Within r²SCANh, rhombohedral Zn$_{8}$Ga$_{15}$BO$_{32}$ in R$\bar{3}$m is found to have a volume of 10.0 Å³/atom.
Experiment gives K3NaW2O8 (C2/c) a volume of 17.39 Å³/atom (293 K, diffraction). monoclinic K$_{3}$NaW$_{2}$O$_{8}$ in C2/c was studied in DFT (r2SCAN), where its volume equals 17.0 Å³/atom.
trigonal InGa$_{5}$N$_{6}$ in P3m1 was studied in DFT (r2SCAN), where its volume equals 12.0 Å³/atom.
Measurements on LuPO4 (I41/amd) find a volume of 11.44 Å³/atom (298 K, diffraction). zircon-type lutetium phosphate was studied in DFT (r2SCAN), where its volume equals 11.5 Å³/atom.
Within DFT (r2SCAN), monoclinic CoNiSb$_{6}$ in C2/m is found to have a volume of 23.7 Å³/atom.
Within DFT (r2SCAN), orthorhombic Y$_{6}$Co$_{2}$Hg in Immm is found to have a volume of 25.3 Å³/atom.
monoclinic GdThTe$_{6}$ in Pm was studied in r²SCAN+rVV10, where its volume equals 34.5 Å³/atom.
Within r²SCAN+rVV10, orthorhombic Sc$_{2}$AlSi in Amm2 is found to have a volume of 19.5 Å³/atom.
Measurements on Fe (Fm-3m) find a volume of 11.58 Å³/atom (diffraction). γ-iron was studied in DFT (r2SCAN), where its volume equals 12.1 Å³/atom.
triclinic Na$_{2}$LiNi$_{3}$O$_{6}$ in P$\bar{1}$ was studied in r²SCAN+U, where its volume equals 9.4 Å³/atom.
Within r²SCAN+rVV10, tetragonal In$_{2}$SiTe in I$\bar{4}$2d is found to have a volume of 31.5 Å³/atom.
Within HSE06+D3, rhombohedral CdGaPS in R3m is found to have a volume of 21.8 Å³/atom.
Within r²SCAN+rVV10, orthorhombic K$_{2}$Cu$_{5}$Te$_{5}$ in Cmcm is found to have a volume of 25.1 Å³/atom.
When BaC4O4 (I4/mcm) is measured, the volume is 13.94 Å³/atom (diffraction). tetragonal BaC$_{4}$O$_{4}$ (barium squarate) in I4/mcm was studied in hybrid DFT (HSE06), where its volume equals 14.1 Å³/atom.
Within r²SCAN+U, triclinic Mn$_{24}$BrF$_{47}$ in P1 is found to have a volume of 13.1 Å³/atom.
hexagonal ScHf$_{7}$B$_{16}$ in P6/mmm (without spin polarization) was studied in DFT (r2SCAN), where its volume equals 9.9 Å³/atom.